First-principles data

Q: What does r²SCAN+rVV10 give for BaSnSiSe4 (P21/m)?
A: The calculated VBM–CBM gap is 2.12 eV.

Q: What does HSE06 give for MgCuP (P-62m)?
A: The calculated VBM–CBM gap is 0.20 eV.

Task: estimate the HSE06 result for Zn2NF (Pna2_1).
Answer: calculated VBM–CBM gap 3.16 eV
In experiments on Zn2NF (phase not stated), the band gap is 2.8 eV.

Q: What does HSE06 give for Ho21Cs6S34Cl (C2/m) (remark: 4f levels left out)?
A: The calculated VBM–CBM gap is 2.76 eV.

Task: estimate the r²SCAN result for ZrPtAg (I4mm).
Answer: calculated VBM–CBM gap 0.00 eV

Q: What does HSE06 give for RbNaNiP2 (rubidium sodium nickel phosphide) (Cmcm)?
A: The calculated VBM–CBM gap is 1.76 eV.

Task: estimate the HSE06 result for KCuFeCl5 (potassium copper iron chloride) (C2/c).
Answer: calculated VBM–CBM gap 0.88 eV

Q: What does r²SCAN give for EuPd2Sb2 (P4/nmm)?
A: The calculated VBM–CBM gap is 0.00 eV.
In experiments on it, the band gap is 0 eV (metallic, no gap).

Task: estimate the GW (G₀W₀@r²SCAN) result for CaIn2F8 (calcium indium fluoride) (C2/m).
Answer: calculated VBM–CBM gap 9.01 eV

Task: estimate the HSE06 result for Sc4Bi3Sb (scandium bismuth antimonide) (P2/c).
Answer: calculated VBM–CBM gap 0.00 eV

Q: What does HSE06 give for U2CsO4F5 (Cmcm)?
A: The calculated VBM–CBM gap is 4.98 eV.

Q: What does HSE06 give for Pa2IrS6 (protactinium iridium sulfide) (P2_1/c)?
A: The calculated VBM–CBM gap is 1.13 eV.